Simulation summary

[HISS] PdRu3Y4 (space group P4/mmm): volume per atom = 19.8 Å3/atom
[SG4] Cd2S3TeZn2 (space group R3m), -1% equibiaxial strain in (0001): lowest zone-center optical phonon frequency (negative if imaginary) = 19.90 cm^-1
[DFT-PBEsol] Mg2Ti3 (space group R-3m), -0.8% equibiaxial strain in (0001): lowest zone-center optical phonon frequency (negative if imaginary) = 155.2 cm^-1
[DFT-PBEsol] MoNb3Ru2 (space group Cmmm): D(E) averaged from about 0.2 eV below to about 0.2 eV above E_F = 0.754 states/eV per atom, VRH shear modulus G = 91.55 GPa, isotropic Young's modulus in the Voigt–Reuss–Hill (VRH) scheme = 244.8 GPa, direction-averaged ω_p = 4.562 eV, ρ × λ (directional average) = 11.39 10⁻¹⁶ Ω m², Voigt-Reuss-Hill Poisson ratio ν_VRH = 0.337
[r2SCAN+D3(BJ)+SOC] AuCu2Y3 (space group P4/mmm): volume per atom = 21.1 Å3/atom
[rVV10] CaSe4TeZn4 (space group Imm2): effective mass of electrons = 0.10 m0
[hybrid DFT (HSE06)] BiTeY2 (space group R-3m): lowest zone-center optical phonon frequency (negative if imaginary) = 104.3 cm^-1
[DFT-PBEsol] Co4Si4TiZr3 (space group I4mm): formation enthalpy = -0.88 eV/atom
[DFT-PBEsol] PdAl6Ge2 (space group P-62m): formation enthalpy = -0.20 eV/atom
[DFT (r2SCAN)] HfPd2 (space group P6/mmm): D(E) averaged from about 0.2 eV below to about 0.2 eV above E_F = 0.743 states/eV per atom, Fermi velocity averaged over the Fermi surface = 5.511 10⁵ m/s
[hybrid DFT (HSE06)] M'-GdO4Ta, under biaxial strain of +2% in the (001) plane, other dimensions fixed: magnetic moment per atom = 1.17 Bohr magnetons per atom [measured: unstrained GdO4Ta (C2/c): saturation moment per atom = 1.147 μB (powder, saturating magnetisation at 2 K and 9 T)]
[DFT-PBEsol] Rb2LiAlF6 (space group P-3m1), -3% biaxial strain in the (11-20) plane (remark: without LO-TO splitting): highest optical phonon frequency at Γ = 729 cm^-1
[PBEsol+DMFT] PtPdSi (space group F-43m): max. long-lived d moment (PM state) = 0.019 μ_B, largest instantaneous d-shell moment m_inst = 0.755 μ_B, mass enhancement m*/m = 1.014
[DFT-PBEsol] TlIn4I2Br3 (space group Imm2): hole effective mass (harmonic mean over directions) = 0.239 m0, highest Γ-point phonon frequency of the simulation cell = 100.1 cm^-1, mixing energy relative to TlIn4I5 and TlIn4Br5 in the Immm structure = 8.035 meV per atom
[DFT (r2SCAN)] PtS2Se2Sn (space group C2/m): calculated energy gap = 0.57 eV
[DFT-PBEsol] CdInNSc2 (space group P4/mmm): volume per atom = 17.7 Å3/atom